Simulation summary

GGA-PBEsol predicts that intermetallic VAl [P-6m2] has a density of states within about 0.4 eV of the Fermi level of 0.793 states/eV per atom.

SevenNet-0 (machine-learned potential) gives a neutral Al-on-In antisite (next to 4 Al, 4 In and 4 Zr) in intermetallic Zr2In3Al3 [P-4m2] (32-atom supercell, referenced to the pure elements) a formation energy of -0.58 eV.

PET-OMAD-S (machine-learned potential) gives the (010) facet of Ga3InAs3Sb [Cm] (t_film = 4.2 Å) a surface energy of 0.46 J/m2.

r2SCAN+rVV10 predicts that the (010) surface of W3Mo2Si10 [Fmmm] (7.8 Å film) has a work function of 4.63 eV.

GGA-PBEsol gives spinel CdGa2O4 [Fd-3m] a density of 6.512 g/cm³, a mean distance to the nearest neighbour of 2.034 Å, a lattice constant a of 8.637 Å and a mean distance from Cd to its 4 nearest neighbours of 2.139 Å. As measured, CdGa2O4 (Fd-3m) has a density of 6.62 g/cm³ (spinel, X-ray density) and a = 8.59 Å (spinel).

GGA-PBEsol predicts that TaSiC2 [P63mc] has a volume of 12.2 Å³/atom.

GGA-PBEsol gives a neutral K vacancy defect in KCdSb (potassium cadmium antimonide) [P4/nmm] (48-atom supercell) a mean outward shift of the defect site's first shell of neighbours of -0.014 Å and a largest shift of a host atom of 0.115 Å.

r2SCAN meta-GGA gives a 2D form of Janus PtSSe [P3m1] (layer count 1) a calculated band gap of 1.75 eV.

GGA-PBE gives Ge-site Al in WGe2 (tungsten germanide) [I4/mmm] (1 out of 18) a substitution energy of -0.65 eV.

GGA-PBEsol gives Y2BiO2 (yttrium bismuth oxide) [I4/mmm] a formation energy of -2.77 eV/atom.

HSE06@PBE gives the (11-20) facet of BeCdZnSe3 (beryllium cadmium zinc selenide) [P3m1] (t_film = 4.0 Å) an electron affinity of 3.21 eV.

r2SCAN meta-GGA gives HfZrNb2O8 (hafnium zirconium niobium oxide) [I-42m] (remark: doubtful) a density of states within about 0.4 eV of the Fermi level of 0.509 states/eV per atom.

r2SCAN meta-GGA gives O-site F (next to 2 Al and 2 Sc) in ScAlO3 (scandium aluminum oxide) [R32] (1 out of 24) (remark: doubtful) a net spin moment of the cell of 0.000 μB and a largest spin moment on one atom of 0.000 μB.

GGA-PBE predicts that the (11-20) facet of ZnPtAs2 (zinc platinum arsenide) [R3m] (t_film = 8.0 Å) has a density of states within about 0.2 eV of the Fermi level of 0.329 states/eV per atom.

GGA-PBEsol gives Ga-site Pb in AlGaNP [P3m1] (11.1% Pb substitution) a lattice constant a of 3.536 Å, a lattice constant c of 5.872 Å, a mean distance from the doped site to its 4 nearest neighbours of 2.565 Å and a change in volume per atom of 2.985 %.

GGA-PBE predicts that a neutral O vacancy defect (site 3 of 3) in ZnV2O6 (zinc vanadium oxide) [C2] (36-atom supercell, referenced to the pure elements) has a formation energy of 3.85 eV.

GGA-PBEsol predicts that the (001) facet of ZrS2 (zirconium sulfide) [P21/c] (t_film = 15.6 Å) has an ionization energy of 5.42 eV. Experimentally, ZrS2 (P-3m1) has an ionisation energy of 6.9 eV (single crystal, (001) face, photoemission threshold).

GGA-PBEsol predicts that a neutral Si-on-C antisite in CSi5 [P-6m2] (36-atom cell) has a density of states within about 0.4 eV of the Fermi level of 0.148 states/eV per atom.

DFT-LDA predicts that a (110) film of LaAlGe (about 8 Å thick, with Sn for the outermost Al) has a work function of 3.84 eV.

TPSS gives Ta substituting for W (next to 4 Mo and 4 W) in W3Mo4 [R3m] (1 in 12) (remark: doubtful: it includes the strain energy of another functional's geometry) a substitution energy of -0.47 eV.

r2SCAN meta-GGA gives the (11-20) facet of HfMoN2 (hafnium molybdenum nitride) [P-6m2] (t_film = 5.9 Å) a surface energy of 1.77 J/m2.

GGA-PBE predicts that BaSrTi2O6 (barium strontium titanium oxide) [Fm-3m] has a volume of 12.7 Å³/atom.

GGA-PBE gives the (001) facet of scheelite-type WPbO4 [I41/a] (t_film = 6.0 Å) a calculated band gap of 3.55 eV. In experiments on bulk WPbO4 (I41/a), the optical gap is 4.2 eV (room-temperature reflectance maximum).

GGA-PBEsol gives the (010) surface of MgCd2Te3 [Imm2] (6.9 Å film) an electron affinity of 3.76 eV.